DFT results

Crystal, Space group, System, Theory, Remark, Result, experimental value
amorphous SiO2 with 4.1 OH per nm², -, "C atom (in C7H20NSi, which has no bond to the surface; bonded to 3 H and Si; one of 3 alike) of reacted SiMe3(NEt2) (turned into C7H20NSi (with H from the slab, with no bond to the surface)), coverage 0.69 per nm²", HSE06 ΔSCF on r2SCAN+rVV10 geometries, "its lab check passed, but had no case like this; one small patch, and a learned potential made the glass; the surface is metastable, as it has a lower form; other products may be lower", "core-level C 1s binding energy (from the vacuum level of the adsorbate-free surface, calibrated to one measured line) 290.08 eV", -
CH3OH adsorbed on Al/Ir-terminated IrAl(110), -, -, rev-vdW-DF2, this method missed its lab check on binding energies, harmonic free energy of adsorption at 10 Pa (200 °C) 0.41 eV; harmonic free energy of adsorption at 10 Pa (300 °C) 0.64 eV; harmonic free energy of adsorption at 10 Pa (400 °C) 0.88 eV, -
the reaction CH3* + O* → CH2* + OH* on Pt(111), -, -, RPBE//rev-vdW-DF2, -, activation barrier from the separately adsorbed reactants 1.55 eV, -
gas-phase reaction SiI4 + H2O → SiI3(OH) + HI, -, -, CCSD(T)//PBE0-D3(BJ), not checked against measurements; the barrier from the reactants' complex may be much higher, "activation enthalpy at 298 K (one step, from separated reactants) 82.7 kJ/mol", -
V_O–H complex near the a-HfO2/a-In2O3 interface, -, distance from interface 1 into the amorphous HfO2: 5.4 Å, r²SCAN, "one site in one model; a nearby site is lower; a lower state of another sort isn't counted; a lower structure may be missing; the passivant doesn't stay bonded at the defect; binding against interstitial H probably comes from the glass's unlike sites, not an attraction; includes a wider rearrangement of the stack; not checked against measurements", binding energy (positive if bound) relative to interstitial H 5.4 Å into the amorphous HfO2 (Fermi level at mid-gap of amorphous In2O3) 1.35 eV, -
"InGaZnO4 (amorphous, quench rate = 3 K/ps)", -, "In atom (bonded to 5 O and 1 H; to 5 O without the defect; 2.44 Å from the defect) at an O vacancy holding one H (charge -1; as H on metal; the missing O was bonded to 1 In, 1 Ga and 2 Zn; nearest metals Ga at 1.7 Å, Zn at 1.9 Å, In at 2.4 Å, Zn at 2.5 Å and Ga at 3.5 Å)", LAK on r2SCAN geometries, "such values missed their lab check, which had only other elements; a learned potential made the glass; it may ionize in a larger cell; metals trap two of the electrons, and in HSE06 such forms are almost never as stable as charge +1", quadrupole coupling C_Q of ¹¹⁵In -210 MHz, -
polar o-phase (Pca21) ZrO2 (101) film with 8 layers of metal ions and vacuum on both sides, -, "polar axis along c, 1 H2O adsorbed on each surface per 37 Å² cell", r2SCAN on r2SCAN+rVV10 geometries, not checked against measurements; it may have no barrier to the lower form; sensitive to the arrangement of H; only metastable, vacuum level at the polarization's positive face minus that at its negative face -2.02 eV, -
the gas-phase ion-pair formation e⁻ + SiCl3(NEtMe) → SiCl2(NEtMe)⁺ + Cl⁻ + e⁻, -, -, B2GP-PLYP-D3(BJ)//ωB97X-D3(BJ), not checked against measurements, thermochemical threshold energy at 0 K 7.68 eV, -
a-In-Ga-O (cation ratio In:Ga = 1:1), -, "O atom (bonded to 2 In and 1 Ga; 3.68 Å from the defect) at interstitial H (charge +1; as a hydroxyl; nearest metals In at 2.7 Å, In at 2.7 Å, In at 2.7 Å, Ga at 3.0 Å and In at 3.3 Å)", r²SCAN, such values missed their lab check; a learned potential made the glass, quadrupole coupling C_Q of ¹⁷O 4.39 MHz; field-gradient asymmetry η 0.37, -
tetragonal Mo2N, I41/amd, neutral missing Mo atom (VMo), RPBE on r2SCAN geometries, "not checked against measurements; the host's order may not be its lowest; the perfect host can distort, which makes this less sure; the ideal crystal is unstable in this method", formation energy (against bulk Mo) 0.16 eV, -
"Si(100)-(2×1), with one Cl on each dimer atom", -, "C atom (in C6H10; bonded to 2 C, and to Cl of the surface) of reacted 3-hexyne (turned into C6H10Cl (with Cl from the slab, on Si)), coverage 0.85 per nm²", PBEsol ΔSCF on r2SCAN+rVV10 geometries, other products may be lower, "core-level C 1s binding energy (from the vacuum level of the adsorbate-free surface, calibrated to one measured line) 290.74 eV", -
interstitial H in amorphous In-Zn oxide (In:Zn = 1:2), -, "charge -1, as a hydroxyl whose O is bonded to Zn at 1.90 Å, Zn at 2.05 Å, with the next O 1.55 Å from H", r²SCAN, a learned potential made the glass; this method's wavenumbers just missed their lab check, harmonic O-H stretch wavenumber 2845 cm-1; O-H bond length 1.007 Å; Bader charge of H 0.61 e, -
monoclinic HfO2, P21/c, "Ca on Hf's site, in its lowest form at each charge", HSE, a doubtful state; not checked against measurements, lowest principal value of the elastic dipole (positive if it expands the crystal) (charge 0) 0.7 eV; middle principal value of the elastic dipole (positive if it expands the crystal) (charge 0) 9.6 eV; highest principal value of the elastic dipole (positive if it expands the crystal) (charge 0) 16.8 eV, -
gaseous Al(CH2CHCH2)(C2H5)2, -, -, PBE0-D3(BJ), -, shortest Al-C distance (centre to ligand) 1.973 Å; longest Al-C distance (centre to ligand) 2.323 Å; intrinsic atomic orbital charge on the central Al 1.05 e; Bader charge on the central Al 2.28 e, -
"thermal ALD of RhAl on Al/Rh-terminated RhAl(110) from Rh(acac)3, then Al(C2H5)3", -, "doses: 10 Pa for 2 s then 100 Pa for 10 s, with 5 s purges, acac: acetylacetonate", a mean-field microkinetic model on rev-vdW-DF2 (worse than guessing on published processes), "this model missed its lab check; the model has no sink for the precursor's carbon, so any that stays limits growth; no growth of RhAl, with solid Al2O3 favoured; that may be false, as this functional puts deposition too far uphill; not yet steady", net Al growth per cycle (200 °C) 0.048 atoms/nm²; net Rh growth per cycle (200 °C) 0.00 atoms/nm²; net Al growth per cycle (300 °C) 0.025 atoms/nm²; net Rh growth per cycle (300 °C) 0.00 atoms/nm², -
gaseous InMe(NiPr2)⁻, -, "singlet, anion of: (diisopropylamido)(methyl)indium", ωB97X-D3(BJ), -, Hirshfeld charge on the In atom -0.06 e; Hirshfeld charge on the methyl ligand -0.40 e; Hirshfeld charge on the diisopropylamido ligand -0.55 e, -
gaseous SnF2(NH2), -, name: amidodifluorotin, ωB97M-V//ωB97X-D3(BJ), -, change in the anion's energy on relaxing from the neutral's geometry -0.62 eV, -
β-Si3N4(0001) with surface group densities of 6.0 nm⁻² for OH and 6.0 nm⁻² for NH, -, "etch step (*N)SiF3 + HCl(g) → *NH + SiClF3(g) (HCl breaking the last Si-N back bond; once the site has reacted with 2 HF), in-plane cell area of 1.50 nm²", r2SCAN+rVV10, "the reference surface relaxed to a lower form; the surface is metastable, as it has a lower form", "change in the cell's outward dipole (after the step, with any gaseous product gone, from the surface before the step) 0.25 e Å", -
amorphous porous organosilicate (SiCOH) with a 2:3 molar ratio of methyl groups to silicon (Si27C18O45H54 structural model), -, "one He atom, in the limiting constriction of one cell, whose centre lies 2.55 Å from the nearest atom of the undistorted network, shortest contact 2.63 Å for He···H", r2SCAN+rVV10, not checked against measurements; the glass is a bond-switching model, "barrier to permeation (highest point of the easiest path through the glass, relative to the free gas) -0.01 eV; barrier to diffusion (highest point of the easiest path through the glass, relative to the lowest site) 0.02 eV; zero-point correction to the barrier to permeation 0.01 eV", -
polar orthorhombic (Pca21) ZrO2 with Ca on 3.12% of the cation sites and compensating vacancies on 1.56% of the O sites, -, "(001) film at 0% biaxial strain, one quasi-random Zr31CaO63 cell, lowest unconstrained path found for polarization reversal in 32 formula units", GGA-PBEsol, not checked against measurements, switching barrier 28.2 meV per formula unit, -
Ge–Si bond cleavage in GeH(GeH3)(SiH3)-SiH3 (a cluster model of SiGe) by F⁻ in aqueous solution, -, "explicit solvation by 3 further H2O, 1 mol dm⁻³ etchant, direct mechanism involving no adduct, as an alternative to the lowest route found", ωB97M-V/SMD//B3LYP-D4, "this method missed its lab check; rough, as a constrained structure stands in for a saddle; ωB97M-V's barriers for Ge and SiGe are far above those from measured etch rates", Gibbs energy barrier at 25 °C (largest rise from the reactants or any minimum reached first) 181.3 kJ/mol, -
gas-phase dissociative ionization e⁻ + Ru(dmae)2 → Ru(dmae) + dmae⁺ (rearranged) + 2 e⁻, -, dmae: 2-dimethylaminoethoxo, PBE0-D3(BJ)//ωB97X-D3(BJ), not checked against measurements; a ground state's spin is unsure, thermochemical threshold energy at 0 K 10.04 eV, -
GeEt4 adsorbed on bare Cu(111), -, "intact molecule, surface coverage 0.67 nm^-2", r2SCAN+rVV10, -, shortest bond from adsorbate H to surface Cu 2.14 Å; largest change in C-H bond length on adsorption 0.016 Å, -
cubic Mo, Im-3m, "jump of one solute Si atom into a neighboring Mo vacancy, hop length 2.73 Å, hop vector (0.5, 0.5, 0.5) in units of the lattice vectors a, b, c", GGA-PBEsol, not checked against measurements, energy barrier 0.45 eV, -
AlN, P63mc, "ordered alloy with Ga on 1 of 4 Al sites, wurtzite, charge-neutral Al3GaN4 supercell, space group P3m1, Ga occupying entire (0001) planes, uniaxial tension along [0001], other stress components relaxed", r²SCAN, -, strain energy (at 15% tensile strain) 238.3 meV/atom; strain energy (at 16.2% tensile strain) 270.8 meV/atom; strain energy (at 17.5% tensile strain) 302.5 meV/atom, -
reaction 2 TiSi(s) + SiH2I2(g) → 3/2 TiSi2(s) + 1/2 TiI4(g) + H2(g), -, -, r2SCAN+rVV10//rev-vdW-DF2, "this method missed its lab check, putting depositions too far uphill", electronic reaction energy -0.37 eV; reaction free energy with each gas at 1 bar (200 °C) -0.62 eV; reaction free energy with each gas at 1 bar (300 °C) -0.66 eV; reaction free energy with each gas at 1 bar (400 °C) -0.71 eV, -
a-In-Ga-O (cation ratio In:Ga = 1:2), -, "In atom (neighbours O at 2.06, 2.10, 2.31 and 2.32 Å; nearest metal Ga at 3.06 Å; 2.08 Å from the defect) at an O vacancy (charge +1; the missing O was bonded to 2 In and 1 Ga; nearest metals Ga at 1.9 Å, In at 2.1 Å, In at 2.4 Å, Ga at 3.0 Å and Ga at 3.4 Å)", LAK on r2SCAN geometries, not checked against measurements; a learned potential made the glass; the isotropic part lacks core polarization; this form is never the stable one in HSE06, isotropic ¹¹⁵In hyperfine coupling 1788 MHz; principal ¹¹⁵In hyperfine value (smallest in size) 1735 MHz; principal ¹¹⁵In hyperfine value (middle in size) 1739 MHz; principal ¹¹⁵In hyperfine value (largest in size) 1891 MHz, -
reaction TaCp(CO)4(g) + 2 SiHCl3(g) + 9/2 H2(g) → TaSi2(s) + 5/2 C2H4(g) + 4 CO(g) + 6 HCl(g), -, -, r2SCAN+rVV10//rev-vdW-DF2, "this method missed its lab check, putting depositions too far uphill", electronic reaction energy 7.27 eV; reaction free energy with each gas at 1 bar (200 °C) 3.58 eV; reaction free energy with each gas at 1 bar (300 °C) 2.79 eV; reaction free energy with each gas at 1 bar (400 °C) 2.03 eV, -
"B–Ca pair (neutral atoms, isolated)", -, "spin treatment: unrestricted, state: lowest found", scalar-relativistic r2SCAN, -, net number of unpaired spins (0.1 Å apart) 1; net number of unpaired spins (0.125 Å apart) 1; net number of unpaired spins (0.15 Å apart) 1; net number of unpaired spins (0.2 Å apart) 1; net number of unpaired spins (0.25 Å apart) 1; net number of unpaired spins (0.3 Å apart) 1, -
Sc substituting for Al paired with an N vacancy at the 180° domain wall on (21-30) in wurtzite AlN, -, "array of kinks spaced 2.5 cells apart on an IDB*, wall moves as the kinks move, defect of charge +1 with its members at (0.333, 0.667, 0) and (0.333, 0.667, -0.5) of the non-polar parent cell, wall area 82 Å²/defect", LDA on r2SCAN+rVV10 geometries, "not checked against measurements; uncorrected for its images' field, which can attract the wall", binding energy to the wall (positive if they attract) 0.291 eV; size of its energy difference between the two domains 0.189 eV, -
tetragonal InCu2Lu2, P4/mbm, DFT-r2SCAN optimised crystal structure, HSE, -, mean Fermi velocity 5.75 ×10⁵ m/s, -
gamma-AlTi, -, -, RPA@PBEsol//rev-vdW-DF2, not checked against measurements, formation energy -0.4 eV/atom, formation enthalpy = -72.7 kJ/mol